Q: What does DFT-LDA give for a neutral nitrogen self-interstitial (N<sub>i</sub>) in GaAl<sub>3</sub>N<sub>4</sub> in Pm, no. 6 (32-atom supercell)?
A: The net spin moment of the cell is 1 μB and the largest spin moment on one atom is 0.624 μB.

Task: estimate the DFT (PBE) result for IrNiGe<sub>2</sub> in Pmn2<sub>1</sub>, no. 31.
Answer: volume 15.0 Å³/atom

Task: estimate the DFT (PBE) result for Ta<sub>5</sub>NbC<sub>2</sub>N in P1, no. 1.
Answer: energy of formation -0.72 eV/atom

Task: estimate the DFT (r2SCAN) result for FeNiSi in Cmcm (remark: not the ground state; doubtful: it includes the strain energy of another functional's geometry).
Answer: energy of mixing from Fe2Si and Ni2Si in the I4/mmm structure -2.094 meV/atom

Task: estimate the DFT (PBEsol) result for CoNiGeSi(010) surface in Pmc2<sub>1</sub>, no. 26 (t<sub>film</sub> = 17.5 Å).
Answer: mean distance to the nearest neighbour 2.270 Å, distance between the film's outermost nuclei 16.14 Å and shortest distance between two atoms 2.218 Å

Task: estimate the WC result for Hf<sub>3</sub>ZrN<sub>2</sub> in Amm2, no. 38.
Answer: density of states within about 0.4 eV of the Fermi level 0.445 states/eV per atom

Q: What does DFT (r2SCAN) give for Ti<sub>3</sub>Mo<sub>3</sub>C<sub>2</sub>P<sub>4</sub> in P-3m1, no. 164?
A: The lattice constant a is 3.168 Å and the lattice constant c is 18.41 Å.

Task: estimate the DFT (PBE) result for BaSrHfTiO6 in F-43m.
Answer: computed widest gap near the Fermi level 2.405 eV and computed gap between filled and empty levels 2.405 eV

Task: estimate the DFT (r2SCAN) result for a neutral scandium-on-antimony antisite defect (Sc<sub>Sb</sub>) in half-Heusler ScPtSb (24-atom supercell, referenced to the pure elements).
Answer: defect formation energy 1.70 eV

Q: What does DFT (PBEsol) give for Cd4SSe3 in Cm?
A: The lattice constant a is 15.72 Å, the lattice constant b is 4.257 Å and the lattice constant c is 7.374 Å.

Task: estimate the MACE-MPA-0 (machine-learned potential) result for rhombohedral germanium(II) telluride(11-20) surface (t<sub>film</sub> = 8.3 Å).
Answer: surface energy 0.23 J/m2

Task: estimate the DFT (PBEsol) result for Na<sub>2</sub>Au(101) surface in I4/mcm, no. 140 (t<sub>film</sub> = 10.9 Å) (remark: doubtful: it includes the strain energy of another functional's geometry).
Answer: surface energy 0.43 J/m2

Task: estimate the DFT (PBEsol) result for the (10-11) surface of rhombohedral Sb in R-3m (7.2 Å film).
Answer: computed band gap 0.00 eV
Measurements on bulk Sb (amorphous) find a band gap of 0.1 eV.

Q: What does DFT-LDA give for a gallium-for-germanium substitution (Ga<sub>Ge</sub>) in GeSi<sub>3</sub> in Pmc2<sub>1</sub>, no. 26 (1 in every 8 substituted) (remark: doubtful: it includes the strain energy of another functional's geometry)?
A: The substitution energy is 0.49 eV.

Task: estimate the DFT (r2SCAN) result for substitutional hafnium (Hf<sub>Li</sub>) in bcc elemental lithium (1 in every 54 substituted).
Answer: substitution energy 2.42 eV

Task: estimate the DFT (PBE) result for InGaMgO<sub>4</sub>(11-20) surface in R3m, no. 160 (t<sub>film</sub> = 6.7 Å).
Answer: ionization energy 5.94 eV

Task: estimate the PET-OMat-S (machine-learned potential) result for Zr substituting for Hf in HfMoCN in P3m1 (1 in 9).
Answer: substitution energy 0.15 eV

Task: estimate the DFT (r2SCAN) result for chalcopyrite silver gallium ditelluride.
Answer: bulk modulus 46 GPa
As measured, it has a bulk modulus of 41.21 GPa (powder).

Q: What does DFT (PBEsol) give for PdNiIn<sub>3</sub> in P3m1, no. 156?
A: The volume is 18.4 Å³/atom.

Q: What does PBE+D3(BJ) give for an antimony-for-selenium substitution (Sb<sub>Se</sub>) (site 6 of 6) in Ga<sub>4</sub>TeSe<sub>3</sub> in P3m1, no. 156 (1 in every 18 substituted)?
A: The lattice constant a is 3.886 Å, the lattice constant c is 31.85 Å, the mean distance from the doped site to its 3 nearest neighbours is 2.601 Å and the change in volume per atom is 0.286 %.

Q: What does vdW-DF-cx give for a calcium-for-magnesium substitution (Ca<sub>Mg</sub>) in Mg<sub>8</sub>SiGe<sub>3</sub> in Pm-3m, no. 221 (1 in every 16 substituted) (remark: doubtful: it includes the strain energy of another functional's geometry)?
A: The substitution energy is -0.46 eV.

Q: What does PBE+D3(BJ) give for a neutral indium self-interstitial (In<sub>i</sub>) in InGa<sub>3</sub>Se<sub>3</sub>S in P3m1, no. 156 (32-atom supercell, referenced to the pure elements)?
A: The defect formation energy is 1.70 eV.

Task: estimate the DFT (r2SCAN) result for a neutral lanthanum-on-yttrium antisite defect (La<sub>Y</sub>) in LaYNi<sub>2</sub>C<sub>4</sub> in Pmm2, no. 25 (32-atom supercell, referenced to the pure elements).
Answer: defect formation energy 0.27 eV

Task: estimate the PET-MAD-S 1.6 (machine-learned potential) result for CuPt-ordered InGaSb2 in R3m.
Answer: volume 32.0 Å³/atom